{"compound": "cubic RbPbI3", "space_group": "Pm-3m", "method": "MS2", "remark": "without LO-TO splitting", "highest phonon wavenumber at q = 0 (without LO–TO splitting) [1/cm]": 82}
{"compound": "CaPbTe2 (calcium lead telluride)", "space_group": "P4/mmm, tetragonal", "system": "(001) biaxial strain, ε = +1.6%", "method": "DFT (PBE)", "remark": "without LO-TO splitting", "highest phonon wavenumber at q = 0 (without LO–TO splitting) [1/cm]": 146}
{"compound": "KCdI3", "space_group": "Pm-3m", "system": "at 2 GPa", "method": "CHGNet 0.3.0 (machine-learned potential)", "remark": "without LO-TO splitting", "highest phonon wavenumber at q = 0 (without LO–TO splitting) [1/cm]": 119}
{"compound": "B2NP", "space_group": "P3m1", "method": "DFT (PBE)", "remark": "without LO-TO splitting", "highest phonon wavenumber at q = 0 (without LO–TO splitting) [1/cm]": 953}
{"compound": "Ga2TeSe", "space_group": "P-3m1, trigonal", "system": "(0001) biaxial strain, ε = +1.2%", "method": "PBE+D3(BJ)", "remark": "without LO-TO splitting", "highest phonon wavenumber at q = 0 (without LO–TO splitting) [1/cm]": 290}
{"compound": "PbMgSSe", "space_group": "P4/mmm, tetragonal", "method": "PET-OMat-S (machine-learned potential)", "remark": "without LO-TO splitting", "highest phonon wavenumber at q = 0 (without LO–TO splitting) [1/cm]": 147}
{"compound": "AuNi3 intermetallic", "space_group": "Pm-3m, cubic", "method": "EAM (force field)", "remark": "without LO-TO splitting", "highest phonon wavenumber at q = 0 (without LO–TO splitting) [1/cm]": 249}
{"compound": "LaIn2N3 (lanthanum indium nitride)", "space_group": "P-3m1, trigonal", "method": "DFT (PBEsol)", "remark": "without LO-TO splitting", "highest phonon wavenumber at q = 0 (without LO–TO splitting) [1/cm]": 522}
{"compound": "Lu2In3Zn3 intermetallic", "space_group": "Pmm2, orthorhombic", "method": "PET-OMAD-S (machine-learned potential)", "remark": "without LO-TO splitting", "highest phonon wavenumber at q = 0 (without LO–TO splitting) [1/cm]": 160}
{"compound": "Ta2CuAl5 intermetallic", "space_group": "P4/mmm, tetragonal", "method": "EAM (force field)", "remark": "without LO-TO splitting", "highest phonon wavenumber at q = 0 (without LO–TO splitting) [1/cm]": 311}
{"compound": "Sn2HgSeTe2", "space_group": "P3m1, trigonal", "method": "PET-OMat-S (machine-learned potential)", "remark": "without LO-TO splitting", "highest phonon wavenumber at q = 0 (without LO–TO splitting) [1/cm]": 119}
{"compound": "Ru3Te5Se", "space_group": "Cm, monoclinic", "method": "PET-OMat-S (machine-learned potential)", "remark": "without LO-TO splitting", "highest phonon wavenumber at q = 0 (without LO–TO splitting) [1/cm]": 236}
{"compound": "InF3 (indium fluoride)", "space_group": "R-3c, rhombohedral", "method": "DFT (r2SCAN)", "remark": "without LO-TO splitting", "highest phonon wavenumber at q = 0 (without LO–TO splitting) [1/cm]": 597}
{"compound": "w-BN", "space_group": "P63mc", "system": "-2.25% biaxial strain in the (0001) plane, other dimensions held", "experiment": "unstrained BN (hexagonal, AA' stacking, P63/mmc): highest zone-centre phonon 1366 cm⁻¹ (Raman spectroscopy)", "method": "DFT (PBEsol)", "remark": "without LO-TO splitting", "highest phonon wavenumber at q = 0 (without LO–TO splitting) [1/cm]": 1149}
{"compound": "Sr2Ag2AsBi", "space_group": "P-6m2, hexagonal", "method": "PET-MAD-S 1.6 (machine-learned potential)", "remark": "without LO-TO splitting", "highest phonon wavenumber at q = 0 (without LO–TO splitting) [1/cm]": 166}
{"compound": "Sb2SSeTe", "space_group": "R3m, rhombohedral", "method": "PET-OMAD-S+D3(BJ) (machine-learned potential)", "remark": "without LO-TO splitting", "highest phonon wavenumber at q = 0 (without LO–TO splitting) [1/cm]": 236}
{"compound": "wurtzite LiCl", "experiment": "LiCl (Fm-3m): highest zone-centre phonon 201 cm⁻¹ (film, far-infrared transmission)", "method": "DFT (PBE)", "remark": "without LO-TO splitting", "highest phonon wavenumber at q = 0 (without LO–TO splitting) [1/cm]": 354}
{"compound": "CoCuAl3", "space_group": "I4mm", "method": "PET-OMat-S (machine-learned potential)", "remark": "without LO-TO splitting", "highest phonon wavenumber at q = 0 (without LO–TO splitting) [1/cm]": 319}
{"compound": "TlBiOSe", "space_group": "C2/m, monoclinic", "method": "MACE-MPA-0 (machine-learned potential)", "remark": "without LO-TO splitting", "highest phonon wavenumber at q = 0 (without LO–TO splitting) [1/cm]": 354}
{"compound": "Mg2Cd2Se3Te", "space_group": "P3m1, trigonal", "method": "SevenNet-0+D3(BJ) (machine-learned potential)", "remark": "without LO-TO splitting", "highest phonon wavenumber at q = 0 (without LO–TO splitting) [1/cm]": 299}
{"compound": "cubic perovskite BaSnO3", "system": "(110) biaxial strain, ε = -2.4%", "experiment": "BaSnO3 (cubic perovskite, Pm-3m): highest zone-centre phonon 723 cm⁻¹ (single crystal, LO3 mode, flux-grown, far-IR spectroscopy)", "method": "rigid-ion Morse (force field)", "remark": "without LO-TO splitting", "highest phonon wavenumber at q = 0 (without LO–TO splitting) [1/cm]": 744}
{"compound": "Ga5YN6 (gallium yttrium nitride)", "space_group": "Cm, monoclinic", "method": "PET-OMat-S (machine-learned potential)", "remark": "without LO-TO splitting", "highest phonon wavenumber at q = 0 (without LO–TO splitting) [1/cm]": 672}
{"compound": "Sr2ScRuO6", "space_group": "R-3", "method": "MACE-MPA-0 (machine-learned potential)", "remark": "without LO-TO splitting", "highest phonon wavenumber at q = 0 (without LO–TO splitting) [1/cm]": 745}
{"compound": "Ti3SiC4", "space_group": "P-43m, cubic", "method": "SevenNet-l3i5 (machine-learned potential)", "remark": "without LO-TO splitting", "highest phonon wavenumber at q = 0 (without LO–TO splitting) [1/cm]": 734}